{"formula": "ordered CdSe0.5Te0.5", "sg": "P3m1", "case": "(0001) biaxial strain, ε = +1.5%", "xc": "PBE", "cell length a [Å]": 4.600, "c [Å]": 7.332, "theoretical density [g/cm³]": 5.331, "mean nearest-neighbor separation [Å]": 2.747, "distance from cadmium to the closest atom in its first coordination shell [Å]": 2.692, "maximum first-shell bond length around cadmium [Å]": 2.873}
{"formula": "ZnCdSrAs2", "sg": "P3m1", "case": "(0001) biaxial strain, ε = +3%", "xc": "PBEsol", "cell length a [Å]": 4.450, "c [Å]": 7.110, "theoretical density [g/cm³]": 5.656, "mean nearest-neighbor separation [Å]": 2.760, "distance from strontium to the closest atom in its first coordination shell [Å]": 3.140, "maximum first-shell bond length around strontium [Å]": 3.178}
{"formula": "SnZrO4", "sg": "C2", "case": "(001) biaxial strain, ε = +1.5%", "xc": "r2SCAN", "cell length a [Å]": 10.67, "lattice constant b [Å]": 5.816, "c [Å]": 9.846, "theoretical density [g/cm³]": 2.982, "mean nearest-neighbor separation [Å]": 1.945, "distance from zirconium to the closest atom in its first coordination shell [Å]": 1.953}
{"formula": "ScAgTe2", "sg": "P-4m2", "case": "under an applied pressure of 1 GPa", "xc": "PBE", "cell length a [Å]": 4.601, "c [Å]": 6.365, "theoretical density [g/cm³]": 5.028, "mean nearest-neighbor separation [Å]": 2.796, "Sc-site bond length averaged over the 4 nearest neighbours [Å]": 2.795}
{"formula": "Ge2STe", "sg": "Pm", "xc": "PBEsol", "cell length a [Å]": 4.176, "lattice constant b [Å]": 3.964, "c [Å]": 5.820, "theoretical density [g/cm³]": 5.268, "mean nearest-neighbor separation [Å]": 2.559, "interaxial angle β in the conventional cell [°]": 93.78}
{"formula": "Ga2Ni3Sm", "sg": "P-62m", "xc": "PBE", "cell length a [Å]": 8.847, "c [Å]": 4.100}
{"formula": "FeTeSe", "sg": "Pmn2_1", "xc": "PBEsol", "cell length a [Å]": 3.703, "lattice constant b [Å]": 5.928, "c [Å]": 4.951, "theoretical density [g/cm³]": 8.019, "mean nearest-neighbor separation [Å]": 2.395}
{"formula": "Ru2NbZrSi2", "sg": "Pm", "case": "uniaxially strained by -2% along [100]", "xc": "PBE", "cell length a [Å]": 6.473, "lattice constant b [Å]": 3.784, "c [Å]": 11.29, "theoretical density [g/cm³]": 7.974, "mean nearest-neighbor separation [Å]": 2.540, "distance from niobium to the closest atom in its first coordination shell [Å]": 2.680}
{"formula": "ordered In0.25Ga0.25Al0.5N", "sg": "Cm", "case": "(001) biaxial strain, ε = +2%", "xc": "PBEsol", "cell length a [Å]": 12.14, "lattice constant b [Å]": 3.287, "c [Å]": 5.568, "theoretical density [g/cm³]": 5.026, "mean nearest-neighbor separation [Å]": 1.942, "distance from aluminum to the closest atom in its first coordination shell [Å]": 1.888}
{"formula": "B2 AlPt", "xc": "PBE", "cell length a [Å]": 3.090, "theoretical density [g/cm³]": 12.50, "mean nearest-neighbor separation [Å]": 2.676, "distance from platinum to the closest atom in its first coordination shell [Å]": 2.676, "maximum first-shell bond length around platinum [Å]": 2.676, "measured": "AlPt (P213): density 12.8 g/cm³ (X-ray)"}
{"formula": "ordered PbZr0.5Ti0.5O3", "sg": "Pmm2", "case": "uniaxially strained by -1.5% along [010]", "xc": "PBEsol", "cell length a [Å]": 4.016, "lattice constant b [Å]": 7.821, "c [Å]": 4.316, "theoretical density [g/cm³]": 7.956, "mean nearest-neighbor separation [Å]": 2.031, "distance from zirconium to the closest atom in its first coordination shell [Å]": 1.966}
{"formula": "ordered Hf0.5Ti0.5Se2", "sg": "R-3m", "case": "under an applied pressure of 6 GPa", "xc": "r2SCAN", "cell length a [Å]": 4.835, "c [Å]": 17.32, "theoretical density [g/cm³]": 7.701, "mean nearest-neighbor separation [Å]": 2.574, "shortest Ti–X distance (X any atom) [Å]": 2.504}
{"formula": "Mn2K2RbF7", "sg": "I4/mmm", "case": "(001) biaxial strain, ε = +1.5%", "xc": "PBE", "remark": "not the ground state", "cell length a [Å]": 4.343, "c [Å]": 21.65, "theoretical density [g/cm³]": 3.306, "mean nearest-neighbor separation [Å]": 2.281, "distance from potassium to the closest atom in its first coordination shell [Å]": 2.607, "maximum first-shell bond length around potassium [Å]": 3.079}
{"formula": "AlTa3C2 MAX phase", "case": "uniaxially strained by -0.75% along [0001]", "xc": "r2SCAN", "cell length a [Å]": 3.095, "c [Å]": 19.06, "theoretical density [g/cm³]": 12.47, "mean nearest-neighbor separation [Å]": 2.299, "distance from aluminum to the closest atom in its first coordination shell [Å]": 2.834, "maximum first-shell bond length around aluminum [Å]": 3.095, "measured": "unstrained AlTa3C2 (P63/mmc): a = 3.09, c = 19.135 Å (293 K, diffraction), density 12.2 g/cm³ (theoretical density from lattice parameters)"}
{"formula": "ordered Zn0.5Cd0.5SnO3", "sg": "R3", "xc": "PBEsol", "cell length a [Å]": 5.415, "c [Å]": 14.42, "theoretical density [g/cm³]": 6.956, "mean nearest-neighbor separation [Å]": 2.065}
{"formula": "NaLaZr2O6", "sg": "Pmm2", "case": "at 9 GPa", "xc": "PBE", "cell length a [Å]": 4.038, "lattice constant b [Å]": 8.207, "c [Å]": 4.075, "theoretical density [g/cm³]": 5.414, "mean nearest-neighbor separation [Å]": 2.123, "distance from lanthanum to the closest atom in its first coordination shell [Å]": 2.516}
{"formula": "Bi4Sb2Te9", "sg": "C2/m", "xc": "PBE+D3(BJ)", "cell length a [Å]": 20.29, "lattice constant b [Å]": 4.347, "c [Å]": 14.21, "theoretical density [g/cm³]": 7.486, "mean nearest-neighbor separation [Å]": 3.065, "interaxial angle β in the conventional cell [°]": 127.9}
{"formula": "SnPbSTe", "sg": "P4/mmm", "case": "under an applied pressure of 2 GPa", "xc": "r2SCAN", "cell length a [Å]": 4.359, "c [Å]": 6.109, "theoretical density [g/cm³]": 6.945, "mean nearest-neighbor separation [Å]": 3.055, "distance from tin to the closest atom in its first coordination shell [Å]": 3.055, "maximum first-shell bond length around tin [Å]": 3.082}
{"formula": "ordered Mg0.2Zn0.8O", "sg": "R3m", "xc": "PBEsol", "cell length a [Å]": 3.223, "c [Å]": 39.32, "theoretical density [g/cm³]": 5.153, "mean nearest-neighbor separation [Å]": 1.969}
{"formula": "Sn3S2Se4", "sg": "P-3m1", "xc": "r2SCAN+D3(BJ)", "cell length a [Å]": 3.771, "c [Å]": 18.39, "theoretical density [g/cm³]": 5.398, "mean nearest-neighbor separation [Å]": 2.665}
{"formula": "ordered Hf0.25Ti0.75Si", "sg": "Pmmm", "xc": "PBEsol", "cell length a [Å]": 3.661, "lattice constant b [Å]": 4.270, "c [Å]": 7.608, "theoretical density [g/cm³]": 6.065, "mean nearest-neighbor separation [Å]": 2.620, "distance from hafnium to the closest atom in its first coordination shell [Å]": 2.690}
{"formula": "Ge2BiGaS5", "sg": "P3m1", "xc": "rev-vdW-DF2", "cell length a [Å]": 3.800, "c [Å]": 15.27, "theoretical density [g/cm³]": 5.080, "mean nearest-neighbor separation [Å]": 2.626}
{"formula": "bismuth ferrite (BiFeO3)", "sg": "R3m", "xc": "PBEsol", "cell length a [Å]": 5.421, "c [Å]": 6.866, "theoretical density [g/cm³]": 8.919, "mean nearest-neighbor separation [Å]": 1.987, "distance from oxygen to the closest atom in its first coordination shell [Å]": 1.915, "maximum first-shell bond length around oxygen [Å]": 1.970, "measured": "BiFeO3 (R3c): density 8.31 g/cm³ (polycrystal, pycnometer)"}
{"formula": "BiSnSbTe4", "sg": "R3m", "xc": "rVV10", "cell length a [Å]": 4.475, "c [Å]": 42.10, "theoretical density [g/cm³]": 6.550, "mean nearest-neighbor separation [Å]": 3.143}